VCr₄Al₂C₃ (R-3m, No. 166), without spin polarization; r2SCAN; density 5.49 g/cm^3; cohesive energy per atom 5.01 eV atom⁻¹; Fermi-level density of states 0.80 per eV per atom
Ta3Be5Sn (R3m); r2SCAN; total magnetic moment per atom 0.00 μ_B/atom
ThGeTe (Pnma, No. 62); r2SCAN; V/N 27.7 A^3/atom
PbCl₂ (P-62m, No. 189); HSE06; calculated direct band gap 3.78 eV; vs experiment: PbCl2 (orthorhombic, Pnma): band gap = 4.86 eV (5 K, from n=1 and n=2 excitons, assumed hydrogenic, exciton series)
LiBO2 (Pna21); PBE; V/N 7.4 A^3/atom; vs experiment: LiBO2 (P21/c): volume = 9.26 Å³/atom (diffraction)
Sr2InNbO6 (Fm-3m); r2SCANh; calculated direct band gap 5.09 eV; density 5.87 g/cm^3; formation energy ΔEcp relative to the most competing phases 37 meV atom⁻¹
CsRbSnI₆ (P-4n2, No. 118); r2SCAN+rVV10; formation energy per atom -1.04 eV atom⁻¹
Bi₂MnTe₄ (R-3m, No. 166); HSE06; calculated direct band gap 1.21 eV; vs experiment: band gap = 0.17 eV (single crystal, 30 K, infrared interband onset)